First-principles data

In the lab, RuP2 (Pnnm) shows a = 5.117, b = 5.891, c = 2.871 Å (diffraction, on the paper's own axes).
Task: estimate the HSE06 result for marcasite-type RuP2.
Answer: lattice constant a 5.087 Å and unit cell dimension b 5.875 Å

Experiment gives Li2S (Fm-3m) a = 5.71 Å (fluorite, X-ray diffraction).
Task: estimate the vdW-DF2 result for cubic Li2S.
Answer: lattice constant a 5.751 Å

Task: estimate the BLYP result for rhombohedral CrBr3 (remark: it relaxed far from the starting structure; the highest polar mode's).
Answer: long-wavelength transverse optical (TO) phonon frequency 276 1/cm

When AgGaS2 (I-42d) is measured, the electronic permittivity is 5.7 (chalcopyrite).
Task: estimate the PBEsol result for tetragonal AgGaS2.
Answer: high-frequency relative permittivity 7.62